First-principles data

| formula | space group | system | theory | remark | result | measured |
|---|---|---|---|---|---|---|
| Ba₃P₁₄ | P2₁/c | - | r²SCAN | - | volume 25.9 Å³ per atom | volume = 24.94 Å³/atom (diffraction) |
| In₂GeSe(2 1 1) surface | I4̄2d | - | r²SCAN | - | surface energy 0.54 J/m² | - |
| Fe₅Ga₃Ge₂(0 4 1) surface | Cmcm | - | r²SCAN | - | surface energy 1.50 J/m² | - |
| In5P3S3 | Cm | - | r²SCAN+rVV10 | - | energy of formation -0.50 eV per atom | - |
| Ti3Sb | I4/mcm | - | r²SCAN | - | volume 18.2 Å³ per atom | Ti3Sb (Pm-3n): volume = 17.76 Å³/atom (diffraction) |
| Ti₂In₂N | R3̄m | - | r²SCAN+DMFT at 600 K with a fixed double counting | - | magnetic ions' share of the states at the poorer edge of the gap by DMFT, taken as 0 if there is no gap or a wide band sets it 0.00 % | - |
| Pb₂MoO₅ | C2/m | - | HSE06 | - | calculated band gap 3.78 eV | band gap = 4.25 eV (single crystal, optical absorption edge) |
| ternary skutterudite Ge3Ir2S3 | R-3 | - | r²SCAN+rVV10 | - | volume 17.9 Å³ per atom | - |
| BaFeF4 | Cmc21 | - | r²SCAN+U | - | shear modulus 24 GPa; Young's modulus 64 GPa | - |
| BaMg2P2 | P-3m1 | - | r²SCAN | - | energy of formation -1.13 eV per atom | - |
| Na2Te | Fm-3m | - | diffusion Monte Carlo on cohesion (with LDA's fixed nodes, against r²SCAN+rVV10) | - | correction by diffusion Monte Carlo to the cohesive energy 0.01 eV per atom | - |
| NaGd₄S₅ | Immm | - | r²SCAN | - | largest atomic moment 7.03 μB; magnetisation 0.00 T; size of the spin polarisation at Fermi level 0.00 %; lead of parallel spins over the best other order -37 meV per magnetic atom | - |
| AlCrF5 | Immm | - | r²SCAN+U | the magnetic order is undecided | largest atomic moment 3.12 μB; magnetisation 0.56 T; lead of parallel spins over the best other order 0.0 meV per magnetic atom | - |
| Ba₃WN₃ | P6₃/m | spin-unpolarized | r²SCAN | - | density 6.16 g/cm³; cohesive energy 5.01 eV/atom; states at Fermi level 0.145 per eV per atom | - |
| chalcopyrite CdSiAs2 | I-42d | - | HSE06+D3 | - | energy of formation -0.15 eV per atom | formation enthalpy = -74.5 kJ/mol |
| Sc5Al | P21/m | - | r²SCAN | - | energy of formation -0.17 eV per atom | - |